First-principles data

Crystal; Symmetry; Functional; Result; experiment
Li2CaPaSe4; I-4m2; HSE; computed least direct gap 2.01 eV; -
Sr3HfTi2O9; P-3m1; r²SCAN; "computed least direct gap 2.89 eV; computed band gap with spin-orbit coupling 2.67 eV"; -
RaMnOsO6; C2; HSE; computed least direct gap 1.58 eV; -
Rb2PtO2; I4/mmm; r²SCAN; "computed least direct gap 1.52 eV; computed band gap with spin-orbit coupling 1.14 eV"; -
RaSnF4; P4/nmm; HSE; "computed least direct gap 4.51 eV; computed band gap with spin-orbit coupling 4.44 eV; computed least direct gap with spin-orbit coupling 4.49 eV"; -
MgCdSe2; I-42d; r²SCAN+rVV10; computed least direct gap 2.11 eV; -
C9H9Cl3; P-1; HSE; "computed least direct gap 4.99 eV; computed band gap with spin-orbit coupling 4.94 eV"; -
TlBiGeS4; P21/c; r²SCAN+rVV10; "computed least direct gap 1.91 eV; computed band gap with spin-orbit coupling 1.47 eV"; -
C18H15F3O2S2; P-1; r²SCAN+rVV10; computed least direct gap 2.52 eV; -
MnPdO4; P21/c; HSE; computed least direct gap 1.52 eV; -
Li2PdO3; C2/m; r²SCAN; computed least direct gap 1.99 eV; band gap 2.29 eV (UV-vis diffuse reflectance)
CeZnAsN; R-3m; HSE; "computed least direct gap 0.90 eV; computed band gap with spin-orbit coupling 0.80 eV"; -
CoBrF; C2/m; HSE; computed least direct gap 3.63 eV; -
KNaBeCl4; P21/m; HSE; "computed least direct gap 6.86 eV; computed band gap with spin-orbit coupling 6.86 eV"; -
Rb2BaCdSb2; Pmc21; HSE; "computed least direct gap 0.73 eV; computed band gap with spin-orbit coupling 0.55 eV; computed least direct gap with spin-orbit coupling 0.55 eV"; -
monoclinic ZnAs2; -; HSE; "computed least direct gap 0.91 eV; computed band gap with spin-orbit coupling 0.90 eV"; band gap 0.9 eV (298 K), band gap 1.05 eV (monoclinic, exciton optical spectroscopy)